Task: estimate the rVV10 result for TiP₂O₆F₂ (P-3m1) (under biaxial strain of +0.75% in the (0001) plane).
Answer: cell volume per atom 13.0 Å³/atom

Q: What does PBEsol give for calcium zinc oxysulfide (P6₃mc)?
A: The cell volume per atom is 16.9 Å³/atom.

Q: What does rSCAN give for L12 Pt3Pb (Pm-3m)?
A: The cell volume per atom is 17.2 Å³/atom.
Measurements on it find a volume of 16.71 Å³/atom (diffraction).

Task: estimate the LAK result for NaNO2 (Amm2).
Answer: cell volume per atom 12.3 Å³/atom
Experiment gives NaNO2 (Imm2) a volume of 13.00 Å³/atom (30 K, diffraction).

Task: estimate the PBEsol result for GeSi3O8 (Cmmm).
Answer: cell volume per atom 8.2 Å³/atom

Task: estimate the OFR2 result for Al₃Ir (P2/c).
Answer: cell volume per atom 14.3 Å³/atom

Q: What does SG4 give for HfTaGe4 (C2/m)?
A: The cell volume per atom is 16.6 Å³/atom.

Q: What does PBEsol give for ZnHg₂Cd₂S₅ (I-4m2) (under biaxial strain of -1.5% in the (001) plane)?
A: The cell volume per atom is 23.5 Å³/atom.

Task: estimate the SevenNet-0+D3(BJ) (machine-learned potential) result for PbSr₃Se₄ (P4/mmm) (under biaxial strain of -0.5% in the (001) plane).
Answer: cell volume per atom 29.5 Å³/atom

Q: What does r2SCAN give for yttrium(III) selenide (R-3c)?
A: The cell volume per atom is 28.9 Å³/atom.

Task: estimate the rVV10 result for PtSnS₃Se (Pm).
Answer: cell volume per atom 22.1 Å³/atom

Q: What does MS1 give for Be₄NaSb₃ (R-3m)?
A: The cell volume per atom is 20.4 Å³/atom.

Q: What does PBEsol give for Pd2Ga2Al (P-3m1)?
A: The cell volume per atom is 15.9 Å³/atom.

Task: estimate the MACE-MPA-0 (machine-learned potential) result for In2ICl (C2/m) (remark: doubtful: it relaxed to a cell whose proportions differ from the given one's by over 8%).
Answer: cell volume per atom 43.6 Å³/atom

Task: estimate the r2SCAN result for Zn₂Rh₂CaB (P4/mmm).
Answer: cell volume per atom 15.8 Å³/atom

Q: What does PET-OMAD-S (machine-learned potential) give for Si₆CSn₂Ge₃ (C2)?
A: The cell volume per atom is 20.4 Å³/atom.